DFT results

| Compound | Symmetry | Case | Method | Remark | Aggregate shear-wave velocity V<sub>S</sub> [km s⁻¹] | Debye temperature from elastic constants [K] | measured |
|---|---|---|---|---|---|---|---|
| Co<sub>2</sub>Fe<sub>6</sub>MnNi | I4mm | I4mm ordering, 71% unlike pairs | MEAM (force field) | - | 2.994 | 440.0 | - |
| Cu<sub>2</sub>HgSSe<sub>3</sub>Sn | Amm2 | - | PET-OMat-S (machine-learned potential) | - | 1.680 | 193.0 | - |
| AgHg<sub>2</sub>InSe<sub>4</sub> | P1 | - | PET-MAD-S 1.6 (machine-learned potential) | - | 1.297 | 142.2 | - |
| Mg4SSe2Te | Aem2 | - | PET-OMat-S (machine-learned potential) | - | 2.268 | 250.7 | - |
| BiBr<sub>5</sub>Sr<sub>4</sub> | C2/m | - | PBEsol | - | 1.403 | 138.2 | - |
| CdHgMg<sub>2</sub>Se<sub>4</sub> | P31m | - | PET-OMat-S+D3(BJ) (machine-learned potential) | - | 1.679 | 186.7 | - |
| Ag3TlHfS4 | P-43m | - | r2SCAN | doubtful: two programs disagree under PBEsol | 0.897 | 101.0 | - |
| Co<sub>9</sub>FePd<sub>2</sub> | P3m1 | - | PBEsol | - | 2.913 | 433.7 | - |
| Cs4Au2PAs | Amm2 | - | PBEsol | - | 1.000 | 102.9 | - |
| Al<sub>2</sub>Ru | Cmcm | - | HISS | - | 4.008 | 558.2 | Al2Ru (orthorhombic TiSi2 type, Fddd): Debye temperature = 520 K (ceramic, from elastic constants, ultrasonic pulse echo) |
| BeMg<sub>3</sub>SeTe<sub>3</sub> | Amm2 | - | PBEsol | - | 1.996 | 218.3 | - |
| LuZrSi2 | Amm2 | - | PBEsol | - | 3.339 | 418.9 | - |
| FeHfMnRh | P4<sub>2</sub>22 | - | SevenNet-l3i5 (machine-learned potential) | - | 1.749 | 241.1 | - |
| scandium tantalate | P1 | - | MACE-MPA-0+D3(BJ) (machine-learned potential) | - | 3.350 | 489.6 | - |
| ClI<sub>2</sub>Li<sub>3</sub> | Imm2 | - | PBEsol | - | 1.349 | 149.4 | - |
| Cd<sub>4</sub>SeTe<sub>4</sub>Zn | Cm | - | r2SCAN | - | 1.684 | 176.4 | - |
| Co<sub>6</sub>FeW | P4/mmm | - | PBEsol | not the ground state | 3.695 | 554.7 | - |
| Cd<sub>3</sub>S<sub>2</sub>Te<sub>2</sub>Zn | Pmm2 | - | PBEsol | - | 1.782 | 197.3 | - |
| GaMg<sub>4</sub>Pb | Fd-3m | - | MACE-MPA-0 (machine-learned potential) | - | 2.118 | 240.6 | - |
| Al<sub>2</sub>CoIr<sub>2</sub>MoTi<sub>2</sub> | P-4m2 | - | r2SCAN | doubtful | 3.067 | 421.9 | - |
| Sr2MgO2I2 | C2/m | - | PBEsol | - | 1.941 | 222.7 | - |
| Pt<sub>5</sub>V<sub>3</sub> | Cmmm | - | PBEsol | - | 2.840 | 390.1 | - |
| AgGaMg<sub>2</sub>SeTe<sub>3</sub> | Cm | - | r2SCAN | - | 1.830 | 196.0 | - |
| CoTa | Cmcm | - | r2SCAN | - | 2.656 | 366.9 | - |
| AsGeMgSb | Ama2 | C2 ordering, 58% unlike pairs | MACE-MPA-0 (machine-learned potential) | - | 1.537 | 168.5 | - |
| Sc2TaMn | Imm2 | - | PBEsol | - | 2.764 | 350.3 | - |
| Sc4TaTiCo6 | I4/mmm | - | r2SCAN | doubtful | 3.298 | 442.1 | - |
| Al<sub>2</sub>Fe<sub>9</sub>Si | P-3m1 | - | PBEsol | - | 3.024 | 448.9 | - |
| BrCsI | C2/m | C2/m ordering, 100% unlike pairs | MACE-MPA-0 (machine-learned potential) | - | 0.921 | 80.68 | - |
| AgBiCa<sub>2</sub>Se<sub>4</sub> | P2/m | - | r2SCAN | - | 2.158 | 242.6 | - |
| La<sub>4</sub>PtS<sub>2</sub>Se | Imma | Imma ordering, 62% unlike pairs | PET-MAD-S 1.6 (machine-learned potential) | - | 2.290 | 253.8 | - |
| CaNiSi<sub>2</sub> | Cmmm | - | r2SCAN | - | 4.333 | 557.9 | - |